| compound | symmetry | theory | remark | E_form [eV per atom] | experiment |
|---|---|---|---|---|---|
| Zn2FeSi | Fm-3m | SevenNet-l3i5 (machine-learned potential) | not the ground state | 0.24 | - |
| Sc5InN6 | P2/m | r2SCAN | - | -1.80 | - |
| Mo2N | I41/amd | PW91 | doubtful: it includes the strain energy of another functional's geometry | -0.41 | formation enthalpy = -81.89 kJ/mol, or -0.2829 eV/atom (powder, 298 K, combustion calorimetry) |
| Ga4InN5 | R-3m | r2SCAN | - | -0.08 | - |
| Zr2N2O | I4/mmm | PBE | - | -2.12 | - |
| NbSiC2 | R3m | PBEsol | - | 0.12 | - |
| B2NP | R-3m | PET-OMAD-S (machine-learned potential) | - | 0.81 | - |
| anatase HfO2 | I41/amd | PBEsol | doubtful: it includes the strain energy of another functional's geometry | -3.63 | HfO2 (phase not stated): formation enthalpy = -3.955 eV/atom (298.15 K, combustion calorimetry) |
| Fe5Pd2PtNi2 | P4mm | rSCAN | doubtful: it includes the strain energy of another functional's geometry | -0.12 | - |
| Ag7Mg | P-6m2 | PET-OMat-S (machine-learned potential) | - | -0.09 | - |
| Sr3HfSn2O9 | P4/mmm | PBE | - | -2.58 | - |
| antiperovskite Mn3AlN | Pm-3m | SCAN | doubtful | -0.39 | - |